Calculated properties

LiGa3 [Pm-3m] by DFT-LDA (remark: without LO-TO splitting) → top optical phonon 328 cm-1
diamond-cubic germanium by PET-MAD-S 1.6 (machine-learned potential) (remark: without LO-TO splitting) → top optical phonon 286 cm-1; vs expt.: highest zone-centre phonon 300.7 cm⁻¹ (diamond, single crystal, 298 K, Raman scattering)
indium fluoride [#221], on the lattice of ScF3 by CHGNet 0.3.0+D3(BJ) (machine-learned potential) (remark: without LO-TO splitting) → top optical phonon 584 cm-1
V2O5 [C2/m], on the lattice of Ta2O5 by PET-OMat-S (machine-learned potential) (remark: without LO-TO splitting) → top optical phonon 892 cm-1; vs expt.: unstrained V2O5 (Pmmn): highest zone-centre phonon 992 cm⁻¹ (Raman spectroscopy)
BaSr<sub>2</sub>Zr<sub>3</sub>O<sub>9</sub> (barium strontium zirconium oxide) [#123] by MACE-MPA-0 (machine-learned potential) (remark: without LO-TO splitting) → top optical phonon 792 cm-1
rocksalt scandium nitride, +4.5% biaxial strain in the (001) plane by GGA-PBE (remark: without LO-TO splitting) → top optical phonon 358 cm-1; vs expt.: ScN (Fm-3m): highest zone-centre phonon 340.7 cm⁻¹ (film, spectroscopic ellipsometry)
intermetallic CoPtCu [#156] by PET-OMat-S (machine-learned potential) (remark: without LO-TO splitting) → top optical phonon 253 cm-1
bismuth oxyselenide [#139], +0.75% uniaxial strain along [001] by GGA-PBEsol (remark: without LO-TO splitting) → top optical phonon 440 cm-1
ordered Hf<sub>0.5</sub>Zr<sub>0.5</sub>O<sub>2</sub> [#115] by r2SCAN+D3(BJ)+SOC (remark: without LO-TO splitting) → top optical phonon 665 cm-1
NiRuCuAl [F-43m] by MACE-MPA-0 (machine-learned potential) (remark: without LO-TO splitting) → top optical phonon 279 cm-1
GeSSe [P3m1], -2.4% biaxial strain in the (0001) plane, other dimensions held by PBE+D3 (remark: without LO-TO splitting) → top optical phonon 359 cm-1
ThTc2Si2 [I4/mmm], -0.8% biaxial strain in the (001) plane by SevenNet-l3i5 (machine-learned potential) (remark: without LO-TO splitting) → top optical phonon 339 cm-1
HfSTe, two-dimensional crystal, -1.2% biaxial strain in its plane by PET-MAD-S 1.6 (machine-learned potential) (remark: without LO-TO splitting) → top optical phonon 291 cm-1
cubic zirconium dioxide, at 4 GPa by SevenNet-0 (machine-learned potential) (remark: without LO-TO splitting) → top optical phonon 563 cm-1; vs expt.: ZrO2 (monoclinic, P21/c) at ambient pressure: highest zone-centre phonon 753 cm⁻¹ (powder, Raman spectroscopy)
cubic barium zirconate [#221], +1.6% biaxial strain in the (110) plane by DFT-LDA (remark: without LO-TO splitting) → top optical phonon 515 cm-1; vs expt.: unstrained BaZrO3 (cubic perovskite, Pm-3m): highest zone-centre phonon 516 cm⁻¹ (single crystal, infrared reflectivity with Kramers-Kronig analysis)
SnSeTe, two-dimensional crystal, +2.4% biaxial strain in its plane by r²SCAN (remark: without LO-TO splitting) → top optical phonon 221 cm-1
antifluorite dipotassium oxide by GGA-PBE (remark: without LO-TO splitting) → top optical phonon 187 cm-1
Zn2SeTe [P3m1] by GGA-PBE (remark: without LO-TO splitting) → top optical phonon 197 cm-1
hexabromodisilane [#12] by rev-vdW-DF2 (remark: without LO-TO splitting) → top optical phonon 533 cm-1
SnCuO<sub>2</sub> (tin copper oxide) [#99] by PBE+D3(BJ) (remark: doubtful: it relaxed to a cell whose proportions differ from the given one's by over 8%; without LO-TO splitting) → top optical phonon 529 cm-1
SbTaCl<sub>8</sub> [#3] by PBE+D3(BJ) (remark: without LO-TO splitting) → top optical phonon 390 cm-1
1T-TiTe2 [P-3m1], on the lattice of ZrTe2 by PBE+D3(BJ) (remark: without LO-TO splitting) → top optical phonon 246 cm-1
epsilon-titanium hydride, +0.8% biaxial strain in the (001) plane by GGA-PBEsol (remark: without LO-TO splitting) → top optical phonon 1376 cm-1
Cs<sub>2</sub>K<sub>3</sub>NaO<sub>2</sub>Te [#115] by MACE-MPA-0 (machine-learned potential) (remark: without LO-TO splitting) → top optical phonon 434 cm-1